Simulation summary

[r2SCAN] Pt2Si in I4/mmm, at 6 GPa: resistivity ρ at 300 K = 3.9 μΩ-cm; vs experimental value: Pt2Si (I4/mmm): resistivity = 35.2 μΩ cm (film, 295 K, four-point probe)
[PBEsol] Ag in Fm-3m, +1.5% biaxial strain in the (001) plane: resistivity ρ at 300 K = 1.7 μΩ-cm; vs experimental value: unstrained Ag (fcc, Fm-3m): resistivity = 1.6 μΩ cm (293 K)
[PBEsol] NaCl-type scandium monosulphide, +3% biaxial strain parallel to (111) (remark: doubtful): resistivity ρ at 300 K = 35.2 μΩ-cm; vs experimental value: unstrained ScS (Fm-3m): resistivity = 20 μΩ cm (300 K)
[r2SCAN] C3 Ta2 Zr1 in P-3m1: resistivity ρ at 300 K = 20.7 μΩ-cm
[PBEsol] Al2 Cu1 Ti1 in P-6m2 (remark: doubtful): resistivity ρ at 300 K = 18.5 μΩ-cm
[r2SCAN] copper, -0.75% biaxial strain parallel to (001): resistivity ρ at 300 K = 1.7 μΩ-cm; vs experimental value: unstrained Cu (fcc, Fm-3m): resistivity = 1.72 μΩ cm (293 K)
[r2SCAN] anti-NiAs-type niobium(III) nitride, at 4 GPa: resistivity ρ at 300 K = 17.1 μΩ-cm; vs experimental value: NbN (cubic, Fm-3m) at ambient pressure: resistivity = 58 μΩ cm
[r2SCAN] L10 titanium monoaluminide, [110] axis strained uniaxially by -2.4%: resistivity ρ at 300 K = 17.0 μΩ-cm; vs experimental value: unstrained TiAl (phase not stated): resistivity = 48.5 μΩ cm (fused sample)
[r2SCAN] CsCl-type PdIn: resistivity ρ at 300 K = 10.3 μΩ-cm
[r2SCAN] antiperovskite La3InN: resistivity ρ at 300 K = 40.8 μΩ-cm
[r2SCAN] CsCl-type MgAu: resistivity ρ at 300 K = 5.9 μΩ-cm
[PBEsol] rock salt zirconium(IV) carbide in Fm-3m, [110], [001] shear strain component = +1.12%: resistivity ρ at 300 K = 16.2 μΩ-cm; vs experimental value: unstrained ZrC (Fm-3m): resistivity = 68 μΩ cm
[PBEsol] palladium, at 10 GPa: resistivity ρ at 300 K = 6.9 μΩ-cm; vs experimental value: Pd (Fm-3m) at ambient pressure: resistivity = 11 μΩ cm (bulk value)
[PBEsol] rock-salt TaC in Fm-3m, -1.6% biaxial strain in the (001) plane: resistivity ρ at 300 K = 13.3 μΩ-cm; vs experimental value: unstrained TaC (Fm-3m): resistivity = 25 μΩ cm (295 K, handbook value)
[PBEsol] B2 ScMg in Pm-3m: resistivity ρ at 300 K = 26.7 μΩ-cm
[PBEsol] Ta in Im-3m, at 4.5 GPa (remark: doubtful): resistivity ρ at 300 K = 11.5 μΩ-cm; vs experimental value: Ta (Im-3m) at ambient pressure: resistivity = 13.4 μΩ cm (293 K)
[PBEsol] B2 ScCu: resistivity ρ at 300 K = 21.4 μΩ-cm
[r2SCAN] iridium, +3% biaxial strain parallel to (001): resistivity ρ at 300 K = 6.3 μΩ-cm; vs experimental value: unstrained Ir (Fm-3m): resistivity = 4.71 μΩ cm (wrought metal)
[r2SCAN] Nb1 Si1 Ta1 in P3m1: resistivity ρ at 300 K = 20.9 μΩ-cm
[PBEsol] TaNbSi4 in P4/mmm: resistivity ρ at 300 K = 10.7 μΩ-cm
[PBEsol] Au2 Ba1 in P6/mmm, +0.5% biaxial strain parallel to (10-10): resistivity ρ at 300 K = 19.1 μΩ-cm
[PBEsol] C2 Nb1 Ta1 in P-6m2 (remark: doubtful): resistivity ρ at 300 K = 79.0 μΩ-cm
[r2SCAN] AlB2-type TaB2 in P6/mmm: resistivity ρ at 300 K = 11.7 μΩ-cm; vs experimental value: resistivity = 14 μΩ cm
[r2SCAN] beryllium in P63/mmc, [0001] axis strained uniaxially by -2.4% (remark: doubtful): resistivity ρ at 300 K = 3.0 μΩ-cm; vs experimental value: unstrained Be (P63/mmc): resistivity = 4.2 μΩ cm (293 K)